DFT results

compound; space group; system; experiment; method; result
rhombohedral TiGaCl6 (titanium gallium chloride); R3, #146; nanosheet, 2 ML; -; HSE06; largest spin moment on one atom 0.808 μB
rock salt magnesium selenide (001) surface; Fm-3m, #225; 13.6 Å slab; -; r2SCAN; ionization potential 5.55 eV
hexagonal Cu3Sn intermetallic; P63/mmc, #194; (0001) surface, 4.3 Å slab; -; r2SCAN; surface energy 1.03 J/m²
tetragonal Zr3GeO8; I-42m, #121; -; a = 5.005, c = 10.452 Å (diffraction); PBEsol; "lattice constant a 5.003 Å; lattice constant c 10.43 Å; density 6.035 g/cm³; mean distance to the nearest neighbour 1.946 Å; mean distance from Zr to its 4 nearest neighbours 2.084 Å"